DFT results

Compound  Symmetry  Theory  Remark  Result  lab value
Pd3AlPb2Br2  Imm2  optB88-vdW  doubtful: the k-mesh, or the interpolation on it, may be too coarse  density of states within about 0.2 eV of the Fermi level 0.360 states/eV per atom  -
lead chloride  P42/mnm, #136  DFT (PBEsol)  -  theoretical smallest direct gap 3.028 eV  PbCl2 (Pnma): band gap 4.86 eV (probably a direct gap, at an unstated temperature, from optical spectra, on microcrystals embedded in NaCl)
Mg5S4Se  R3m, #160  MACE-MPA-0 (machine-learned potential)  -  bulk modulus 54 GPa  -
Si2GeSn  R3m, #160  SCAN  doubtful: it includes the strain energy of another functional's geometry  energy of formation 0.1 eV/atom  -